Calculated properties

HfTiV2O8 (Imm2, no. 44) ((001) in-plane biaxial strain of +0.8%) was studied in HSE, where its net magnetic moment equals 0.17 μB per atom.
PtMn3O7 (P2_1/m, no. 11) was studied in r²SCAN, where its net magnetic moment equals 0.85 μB per atom.
Fe2O3 (R-3c, no. 167) was studied in r²SCAN, where its net magnetic moment equals 1.32 μB per atom. Experimentally, Fe2O3 (γ, Fd-3m) has a saturation moment per atom of 0.46 μB (extrapolated to 0 K).
GeFe2O4 (Fd-3m) was studied in r²SCAN, where its net magnetic moment equals 1.14 μB per atom.
Within LDA, HfCrC (P3m1) is found to have a net magnetic moment of 0.00 μB per atom.
Within WC, FeCoNiPt (P4/mmm, no. 123) is found to have a net magnetic moment of 1.38 μB per atom. In the lab, Fe0.25Co0.25Ni0.25Pt0.25 (alloy, Fm-3m) shows a saturation moment per atom of 1.464 μB (magnetization isotherm at 50 K).
Heusler MoCo2Si (Fm-3m, no. 225) was studied in AM05, where its net magnetic moment equals 0.38 μB per atom.
B2 HfCo (under 4 GPa) was studied in GGA-PBEsol (remark: not the ground state; doubtful), where its net magnetic moment equals 0.31 μB per atom.
LiCuO2 (R-3m, no. 166) was studied in SCAN (remark: not the ground state), where its net magnetic moment equals 0.50 μB per atom.
Within PBE+U, EuTiGe2 (Cmmm, no. 65) is found to have a net magnetic moment of 1.77 μB per atom.
spinel Ni2GeO4 ((001) in-plane biaxial strain of +0.75%) was studied in LDA, where its net magnetic moment equals 0.57 μB per atom.
Cs2VPbCl6 (Fm-3m, no. 225) was studied in GGA-PBEsol, where its net magnetic moment equals 0.30 μB per atom.